Measurements on unstrained ZnSe (P63mc) find a volume of 22.39 Å³/atom (diffraction). When wurtzite ZnSe (space group P6₃mc) ((101̄0) in-plane biaxial strain of +2.4%) is calculated with PBEsol+D3, the atomic volume is 22.8 Å³/atom.
When KNaAl₂Te₄ (space group I422) (-3% axial strain in the [001] direction) is calculated with PBEsol, the atomic volume is 29.1 Å³/atom.
When Ge₃SiC (space group R3m) is calculated with PET-OMat-S (machine-learned potential), the atomic volume is 18.3 Å³/atom.
When TaSiC₂ (space group R3m) is calculated with PBEsol, the atomic volume is 12.2 Å³/atom.
When In₂AlPSb₂ (space group Cm) ((001) in-plane biaxial strain of +1.6%) is calculated with optB88-vdW, the atomic volume is 31.2 Å³/atom.
Experimentally, PtS2 (P-3m1) has a volume of 18.26 Å³/atom (diffraction). When PtS₂ (space group P3̄m1) is calculated with LDA, the atomic volume is 16.4 Å³/atom.
We ran PBEsol on InGaAs2 (space group Cm) and found that its atomic volume is 25.4 Å³/atom.
When RhCuAl₄ (space group I422) (-1% axial strain in the [001] direction) is calculated with PBEsol (remark: doubtful: the run may have ended in a false, metastable or unconverged electronic or spin state), the atomic volume is 14.9 Å³/atom.
In experiments on unstrained Li2H2SeO5 (P21), the volume is 11.30 Å³/atom (293 K, diffraction). When Li₂H₂SeO₅ (space group P2₁) (-2.4% axial strain in the [001] direction) is calculated with PBEsol, the atomic volume is 11.1 Å³/atom.
We ran r2SCAN on Ba₁₀InAl₁₀Bi (space group Pmm2) ((001) in-plane biaxial strain of +0.8%) and found that its atomic volume is 33.3 Å³/atom.
When SnGe (space group Cm) ((001) in-plane biaxial strain of -0.5%) is calculated with GFN1-xTB (tight binding), the atomic volume is 20.4 Å³/atom.
We ran MACE-MPA-0 (machine-learned potential) on In2Ga2N3As (space group Pmm2) (+1.5% biaxial strain in the (100) plane) and found that its atomic volume is 16.6 Å³/atom.
When SrPbZr₂O₆ (space group Pmm2) is calculated with PBE, the atomic volume is 14.8 Å³/atom.
We ran PET-OMAD-S (machine-learned potential) on CdHgSTe (space group R3m) and found that its atomic volume is 29.6 Å³/atom.
We ran WC on Zn2SSe (space group R-3m) and found that its atomic volume is 17.4 Å³/atom.
When InSc₂N₃ (space group P3̄m1) ((0001) in-plane biaxial strain of +0.8%) is calculated with SevenNet-0 (machine-learned potential), the atomic volume is 12.0 Å³/atom.